Simulation summary

When Re$_4$CoNiSn$_6$ [Immm] is calculated with HSE06, the V/N is 19 Å3/atom.

When chalcopyrite MgGeP$_2$ (-2% biaxial strain in the (100) plane) is calculated with r²SCAN+D3(BJ)-ATM, the V/N is 21 Å3/atom.

We ran r²SCAN on AgNi$_4$Zn$_5$ [P4/mmm] and found that its V/N is 12 Å3/atom.

When InGeS$_3$ [P$\bar{3}$1m] is calculated with LDA, the V/N is 22 Å3/atom.

When Gd2BiO2 [I4/mmm] is calculated with r²SCAN, the V/N is 21 Å3/atom.

When Zn4Se2STe [Cm] is calculated with PBEsol, the V/N is 23 Å3/atom.

We ran rev-vdW-DF2 on SiSSe [Cmmm] and found that its V/N is 25 Å3/atom.

We ran LDA on In3AlS6 [R3] and found that its V/N is 20 Å3/atom.

When Rb2Li2TeSe [Imma] (-1% uniaxial strain along [001]) is calculated with mBEEF, the V/N is 30 Å3/atom.

When ordered Cd$_{0.25}$Zn$_{0.75}$S [R3m] is calculated with PBEsol, the V/N is 20 Å3/atom.

We ran Tersoff (force field) on ordered Ge$_{0.125}$Si$_{0.875}$ [P$\bar{4}$m2] (-3% uniaxial strain along [001]) and found that its V/N is 20 Å3/atom.

We ran LDA on PbSi$_7$C$_2$Ge$_6$ [Imm2] (+1.6% uniaxial strain along [001]) and found that its V/N is 18 Å3/atom.

When ordered LaAl$_{0.5}$Ga$_{0.5}$O$_3$ [R$\bar{3}$] is calculated with MACE-MPA-0 (machine-learned potential), the V/N is 12 Å3/atom.

We ran AM05 on ordered Ba$_{0.25}$Ca$_{0.75}$Se [P4/mmm] (at 2 GPa) and found that its V/N is 28 Å3/atom.

We ran MACE-MPA-0+D3(BJ) (machine-learned potential) on Cd3ZnHgSe3Te2 [Cm] and found that its V/N is 30 Å3/atom.

When Pd$_5$Pt [Cmmm] is calculated with HSE06, the V/N is 15 Å3/atom.

When TaNbW2 [Fm-3m] is calculated with r²SCAN, the V/N is 17 Å3/atom.

When Al$_2$Y [I4/mmm] is calculated with LDA, the V/N is 20 Å3/atom.

When Mg2Cd2HgTe5 [R3m] (-1.2% biaxial strain in the (0001) plane) is calculated with PBEsol, the V/N is 33 Å3/atom.

When GeSi5C5Sn [P3m1] (+1.6% biaxial strain in the (0001) plane) is calculated with PET-MAD-S 1.6 (machine-learned potential), the V/N is 13 Å3/atom.

When Mg$_3$RhCd$_2$ [P4/mmm] is calculated with optPBE-vdW, the V/N is 19 Å3/atom.

When Li2ZnGeTe4 [I-42m] is calculated with r²SCAN, the V/N is 30 Å3/atom.

When ScGe [Cmcm] is calculated with TM, the V/N is 19 Å3/atom.

When Ta2Ti3Mn [R-3m] is calculated with MACE-MPA-0 (machine-learned potential), the V/N is 16 Å3/atom.

When Ni$_2$As [Immm] is calculated with PBEsol, the V/N is 13 Å3/atom.

We ran PET-OMat-S+D3(BJ) (machine-learned potential) on ordered BeSn$_{0.5}$Ge$_{0.5}$P$_2$ [I$\bar{4}$] (-1% biaxial strain in the (001) plane) and found that its V/N is 18 Å3/atom.

When Sr$_2$CuO$_4$ [I4/mmm] is calculated with PBEsol, the V/N is 13 Å3/atom.

We ran HSE06 on beta-Sn [I41/amd] (-1% uniaxial strain along [001]) and found that its V/N is 27 Å3/atom. Experimentally, unstrained Sn (I41/amd) has a volume of 27.06 Å³/atom (298 K, diffraction).

When NbTi2Mo [Fm-3m] is calculated with rSCAN, the V/N is 16 Å3/atom.

We ran HSE06 on ordered In$_{0.4}$Al$_{0.6}$P$_{0.8}$As$_{0.2}$ [R3m] and found that its V/N is 23 Å3/atom.

When CrAs2 [C2/m] (+3% uniaxial strain along [001]) is calculated with HSEsol, the V/N is 15 Å3/atom.

When InAlPSb [P2221] is calculated with rev-vdW-DF2, the V/N is 28 Å3/atom.